PET-OMat-S (machine-learned potential) predicts that InBP2 (space group No. 160) has a compression modulus of 83 GPa. GFN1-xTB (tight binding) predicts that IrNi3Si8 (space group No. 166) has a volume per atom of 15.3 Å³ per atom. PBE predicts that 2H-metallic silver (under uniaxial strain of +1% in the [0001] direction) has a volume per atom of 17.9 Å³ per atom. Experimentally, unstrained Ag (P63/mmc) has a volume of 17.81 Å³/atom (diffraction). revPBE predicts that a 2D form of MoO3 (molybdic anhydride) (+1.6% equibiaxial in-plane strain) has a valence band maximum below the vacuum level of 8.53 eV.